* Sc4O3S3 (P2/m), at 12 gigapascals: DFT (r2SCAN) longest O bond length in the first coordination shell 2.256 Å, (V − V0)/V0 -9.604 %
* gallium aluminum nitride (GaAlN2) (P3m1), 38% unlike-species pairs, P3m1 ordering: DFT-PBEsol density 4.742 g/cc, mean nearest-neighbour distance 1.910 Å, cell parameter a 3.146 Å, c-axis lattice parameter 20.37 Å
* manganese vanadium carbide (MnVC2) (Amm2): PET-OMat-S (machine-learned potential) (remark: without LO-TO splitting) ω_max(Γ) 794 cm^-1
* Ge7Si5 (P3m1), (10-10) in-plane biaxial strain of -1.5%: PET-OMAD-S (machine-learned potential) mean atomic volume 21.0 Å³/atom
* cubic perovskite CsCdF3 (Pm-3m): DFT-PBE static k value 9.6
* intermetallic MnZn3 (P-6m2): DFT-PBE (remark: not the ground state) mean atomic volume 13.9 Å³/atom [measured: MnZn3 (Pm-3m): volume 14.38 Å³/atom (diffraction)]
* titanium(III) oxide chloride (Pmmn), (001) in-plane biaxial strain of +3%: rVV10 mean atomic volume 16.8 Å³/atom [measured: unstrained TiOCl (Pmmn): volume 17.06 Å³/atom (diffraction)]
* intermetallic TiPdAgGa (F-43m): SCAN DOS within ~0.2 eV of EF 0.543 states/eV per atom, mean magnitude of the group velocity on the Fermi surface 3.260 10⁵ m/s
* MnVN2Br2 (P-6m2), +1.5% biaxial strain in the (0001) plane, other dimensions held: DFT (r2SCAN) total magnetic moment per atom 1.00 μB/atom
* aluminum hafnium titanium oxide (Al4HfTiO10) (Amm2): DFT (LDA) average electron effective mass 3.84 m₀
* intermetallic LaHg2 (P6/mmm): PET-OMat-S (machine-learned potential) (remark: without LO-TO splitting) ω_max(Γ) 109 cm^-1
* vanadium tungsten nitride (VWN2) (P-3m1): DFT-PBEsol (remark: without LO-TO splitting) ω_max(Γ) 637 cm^-1
* rubidium cesium scandium fluoride (Rb2CsScF6) (I4/m), (110) in-plane biaxial strain of +2.4%: DFT (LDA) (remark: doubtful) direction-averaged hole mass mh (harmonic mean) 2.551 m₀
* cubic caesium lead fluoride, uniaxially strained by +1% along [001]: DFT-PBEsol softest optical mode frequency at q = 0 (negative if unstable) -80.13 cm^-1
* TaGeSi (I4mm): DFT-PBE heat of formation -0.27 eV/atom
* Sn2CGe (P-4m2): PET-OMAD-S (machine-learned potential) mean atomic volume 21.6 Å³/atom
* intermetallic PtNi3 (P2/m), at 8 gigapascals: MEAM (force field) (remark: doubtful: it relaxed to a cell whose proportions differ from the given one's by over 8%) mean atomic volume 11.9 Å³/atom
* intermetallic Fe7Co (Im-3m), (001) in-plane biaxial strain of -1%: DFT-PBEsol total magnetic moment per atom 2.19 μB/atom
* Sn2Ge3SiN8 (Cm): PW91 average electron effective mass 0.17 m₀
* ScZn2CrO5 (P63/mmc): DFT (r2SCAN) largest local spin magnetic moment μ_spin 2.910 Bohr magnetons
* magnesium manganese oxide (Mg4MnO5) (R-3m), uniaxially strained by +0.8% along [0001]: PBEsol+U largest local spin magnetic moment μ_spin 4.645 Bohr magnetons
* Sr2HfTiO6 (Pmm2): DFT-PBE (remark: doubtful: it includes the strain energy of another functional's geometry) heat of formation -3.27 eV/atom
* Ga6P5As (Cm): optB88-vdW average electron effective mass 0.08 m₀
* FeTi2O3Se (Cm): DFT-PBEsol theoretical band-gap energy 0.00 eV